DFT results

Compound, Symmetry, Case, Method, Remark, Result, experiment
V2Tc, P-3m1, -, DFT-r2SCAN, -, density 8.24 g/cm³; energy above competing phases 23 meV/atom; cohesive energy 5.57 eV/atom; states at Fermi level 0.54 per eV per atom, -
C40 TaGe2, P6422, -, DFT-PBEsol, -, shear modulus 115 GPa; Young's modulus 281 GPa, -
thortveitite-type Sc₂Ge₂O₇, C2/m, (20-1) facet, DFT-r2SCAN, -, surface energy 1.10 J/m2, -
Ba1 O4 Rb1 Ta1, P4/nmm, -, DFT-r2SCAN, -, net magnetic moment 0.00 μB/atom, -
In1 Ti1 W2, P4/nmm, -, DFT-r2SCAN, -, volume 18.0 Å³/atom, -
Pd4B, P4122, (101) surface, RPBE, -, adsorption energy of O by RPBE 1.58 eV; adsorption energy of CO by RPBE -1.29 eV; adsorption energy of O less that of CO by RPBE 2.86 eV, -
Ca2 O8 Pd3, R-3m, -, DFT-r2SCAN, -, volume 12.9 Å³/atom, -
Si4O7Te, Cm, -, r²SCAN+rVV10, -, formation energy -2.62 eV/atom, -
Ga1 K1 Mo3 O8, P6₃mc, -, DFT-r2SCAN, -, net magnetic moment 0.00 μB/atom, -
F12 Sr1 V2, C2/c, -, r²SCAN+U+rVV10, -, net magnetic moment 0.00 μB/atom, -
VWC2, P63/mmc, -, DFT-r2SCAN, -, bulk modulus 343 GPa, -
C4 Hf7 Mg1 N4, R3m, (01-12) facet, DFT-r2SCAN, "on the MgHf3C2N2 side of (01−12), nearest to C and Hf", energy of CH4's fragments side by side in r2SCAN 0.10 eV, -
Be15NiSe16, C2/m, -, r²SCANh, -, calculated band gap 1.03 eV, -
F2 H1 O6 Rb1 Te2, P1, -, DFT-HSE06, -, calculated band gap 4.40 eV, -
Sb7 Te1, C2/m, -, r²SCAN+rVV10, -, bulk modulus 54 GPa, -
Cs8 F21 H3 K4 La4, P-1, -, an estimate of Ce³⁺'s light (r²SCAN+U ΔSCF and a learned potential's force constants), -, estimated Stokes shift of Ce³⁺ 0.26 eV; estimated width of each of Ce³⁺'s two emission bands at 300 K 314 meV, -
Hg2 In1 Yb1, Fm-3m, -, r²SCAN+rVV10, -, shear modulus 15 GPa; Young's modulus 41 GPa, -
Lu2Sc2O4(OH)2Se, R3m, -, vdW-DF-cx, -, density 6.38 g/cm³; energy above competing phases 62 meV/atom, -
Hf2 O10 Pb3, Pbcn, -, DFT-r2SCAN, -, bulk modulus 152 GPa, -
NiAs-type MgTe, P6₃/mmc, -, DFT-r2SCAN, -, volume 26.3 Å³/atom, MgTe (P63mc): volume = 33.00 Å³/atom (diffraction)
AgAl2, Fm-3m, (210) surface, DFT-r2SCAN, -, work function 4.15 eV, -
Ca1 Cd1 Fe1 Ga1 O5, P2₁2₁2₁, -, r²SCAN+U, -, formation energy -2.12 eV/atom, -
In1 Pt2 Sm2, P4/mbm, -, DFT-r2SCAN, -, formation energy -1.17 eV/atom, -
Ag1 Al2 Hf1 N4 Pb4 Zr7, Pm, -, DFT-r2SCAN, -, bulk modulus 99 GPa, -
Ge6 In14 Pd1 S28, P-1, -, r²SCANh, -, calculated band gap 1.44 eV, -
Pb5Ga6O14, Cmc21, -, DFT-HSE06, -, calculated least direct gap 2.98 eV, -
Ir1 Ni2 Ta1, Cmcm, "(001) facet, spin-paired calculation", DFT-r2SCAN, -, work function 5.16 eV, -
Ir1 Ni1 Si4, P4/mmm, "(101) facet, slab: large", DFT-r2SCAN, -, adsorption energy of H by r2SCAN -0.13 eV, -
KScSe2, P63/mmc, -, DFT-r2SCAN, -, density 3.85 g/cm³; cohesive energy 4.36 eV/atom, -
Al4 Cd3 Se15 Zn7, Cm, -, DFT-r2SCAN, -, volume 24.7 Å³/atom, -
Mg4InGa7Te16, P-4, (100) surface, DFT-r2SCAN, may be polar, surface energy 0.45 J/m2, -
H1 Li2 O4 V1, P2₁, -, r²SCAN+D4, -, formation energy -2.25 eV/atom, -